According to PET-MAD-S 1.6 (machine-learned potential), barium bismuth nitride (BaBi₂N₂) (I4/mmm, No. 139) (remark: without LO-TO splitting) has an ω_max(Γ) of 271 cm^-1.

At the DFT-LDA level, CsZn₄P₂As (P4/mmm, No. 123) (remark: without LO-TO splitting) shows an ω_max(Γ) of 326 cm^-1.

According to MACE-MPA-0 (machine-learned potential), MoMn₃ intermetallic (Cmcm, No. 63) (remark: without LO-TO splitting) has an ω_max(Γ) of 209 cm^-1.

According to MACE-MPA-0 (machine-learned potential), SrCoZnGa₂ intermetallic (P4/mmm, No. 123) (remark: without LO-TO splitting) has an ω_max(Γ) of 316 cm^-1.

At the r2SCAN+D3(BJ) level, C₅H₅Br₂N (Pca2₁, No. 29) (3 GPa) (remark: without LO-TO splitting) shows an ω_max(Γ) of 3243 cm^-1.

At the DFT (PBEsol) level, copper silver fluoride (CuAgF₂) (Pmma, No. 51) (remark: without LO-TO splitting) shows an ω_max(Γ) of 365 cm^-1.

At the DFT (PBEsol) level, TaNb2TiCo8 (P3m1) (remark: without LO-TO splitting) shows an ω_max(Γ) of 372 cm^-1.

According to MACE-MPA-0 (machine-learned potential), strontium titanium bismuth selenide (Sr₂TiBiSe₆) (R3̄, No. 148) (remark: without LO-TO splitting) has an ω_max(Γ) of 199 cm^-1.

According to EAM (force field), CoAg₂Cu₂ intermetallic (I4/mmm, No. 139) (remark: without LO-TO splitting) has an ω_max(Γ) of 245 cm^-1.

According to DFT (PBEsol), monoclinic HfO₂ (remark: without LO-TO splitting) has an ω_max(Γ) of 768 cm^-1. When HfO2 (P21/c) is measured, the highest zone-centre phonon is 773 cm⁻¹ (Raman scattering).

According to SevenNet-0 (machine-learned potential), YCuGa intermetallic (C2/m, No. 12) (remark: without LO-TO splitting) has an ω_max(Γ) of 182 cm^-1.

According to HISS, Cd₃NbAu₄ intermetallic (P4/mmm, No. 123) (remark: without LO-TO splitting) has an ω_max(Γ) of 188 cm^-1.